Crystal & Space group & System & Functional & Calculated smallest direct gap [eV] & experimental value \\
\hline
HfOSe & P4/nmm & constrained to the HfOS lattice & PBEsol & 0.267 & - \\
Ba3Se2Te & P-3m1 & - & TM & 1.950 & - \\
Al7P2Bi3Sb2 & R3m & - & HSE06 & 0.179 & - \\
ordered In0.5Al0.5Sb & R3m & - & DD-RSH-CAM & 0.802 & - \\
LiInTe2 & P-3m1 & - & SOGGA11-X & 2.980 & LiInTe2 (tetragonal, I-42d): band gap = 1.5 eV (direct) \\
Mg2NF & I41/amd & - & M05 & 4.737 & - \\
GaAlSb2 & R3m & +2.4% biaxial strain in the (0001) plane, other dimensions held & HSE06 & 0.505 & - \\
WO2Cl2 & Pmc21 & -3% biaxial strain in the (100) plane & LDA & 0.902 & unstrained WO2Cl2 (Cc): band gap = 2.8 eV (UV-vis diffuse reflectance) \\
Ca3N2 & P-3m1 & biaxial ε_∥ = +1.2%, (10-10) plane & evGW@r2SCAN & 3.225 & unstrained Ca3N2 (α, anti-bixbyite, Ia-3): band gap = 1.55 eV \\
BiTlF6 & R-3 & +2.4% biaxial strain in the (10-10) plane & HSE06 & 4.272 & - \\
BaPbSO6 & P312 & constrained to the RaPbSO6 lattice & HISS+SOC & 4.143 & - \\
ordered ZnS0.5Se0.5 & P3m1 & at p = 2 GPa & HSE06 & 2.789 & - \\